Calculated properties

Task: estimate the MACE-MPA-0 (machine-learned potential) result for RuNiGe2 [P21] (remark: without LO-TO splitting).
Answer: top optical phonon 250 cm⁻¹

Q: What does r2SCAN give for Hg2Zn2S3Se [P3m1]?
A: The volume is 23.6 Å³ per atom.

Task: estimate the LAK result for Nb3V2N5 [Amm2] (remark: doubtful: it includes the strain energy of another functional's geometry).
Answer: energy of formation -1.20 eV per atom

Experiment gives BaTiO3 (P4mm) an electronic permittivity of 5.3 (tetragonal perovskite, single crystal, ellipsometry) and a refractive index of 2.4 (average index).
Task: estimate the LDA result for tetragonal barium titanate.
Answer: mean electronic relative permittivity 6.491 and long-wavelength refractive index (mean over directions) 2.548

Q: What does PBEsol give for hexagonal Co9Mg5Sb7 [P-6, no. 174]?
A: The density of states within about 0.4 eV of the Fermi level is 0.816 states/eV per atom.

Measurements on Ti (phase not stated) at ambient pressure find a density of 4510 kg/m³, or 4.51 g/cm³ (100 K). Measurements on Ti (ω, hexagonal, P6/mmm) at ambient pressure find a = 4.625, c = 2.813 Å (298 K).
Task: estimate the PBE result for hexagonal titanium [P6/mmm, no. 191] (2 GPa).
Answer: lattice constant a 4.549 Å, lattice constant c 2.814 Å, density 4.728 g/cm³, mean distance to the nearest neighbour 2.689 Å, shortest distance from Ti to its first shell of neighbours 2.626 Å and longest distance from Ti to its first shell of neighbours 2.980 Å

Q: What does PBE give for cubic TaGe3 [Pm-3n, no. 223]?
A: The volume is 17.4 Å³ per atom.

Task: estimate the PBE0 result for tetragonal tin(II) bromide iodide [P4/nmm, no. 129].
Answer: theoretical smallest direct gap 3.032 eV